Ba₃Sc₄O₉ (R-3m) / r2SCAN+rVV10 / volume 14.3 Å³/atom
Na₃LuY₂(P₂S₆)₃ (P1) / r2SCAN+rVV10 / volume 23.1 Å³/atom
Ta₃Ir₁₂Ge₂ (Cm) / DFT (r2SCAN) / volume 15.1 Å³/atom
AlF3 (Pmmn) / DFT (r2SCAN) / volume 13.4 Å³/atom [observed: AlF3 (R-3c): volume = 10.92 Å³/atom (diffraction)]
TiZnAl2 (P4/mmm) / DFT (r2SCAN) / volume 15.0 Å³/atom
Sr₃Cu₄Tc₂O₅S₄ (C2/m) / DFT (r2SCAN) / volume 15.4 Å³/atom
BaLaZr₃Os₂SnS (P4/nmm) / DFT (r2SCAN) / volume 25.2 Å³/atom
YBiThTe2 (R3m) / r2SCAN+D4 / volume 36.9 Å³/atom